First-principles data

Calculations on Mg5Ag (P6_3/mmc, no. 194) with r²SCAN yield a mean atomic volume of 21.5 Å³ per atom.

With RPBE, we obtain for HfCo3B2 (P6/mmm, no. 191) (compare: mixture) a RPBE equilibrium volume of 10.45 Å³ per atom and a formation energy computed using the RPBE functional of -0.543 eV atom⁻¹. Experimentally, HfCo3B2 (P6/mmm) has a volume of 10.27 Å³/atom (diffraction).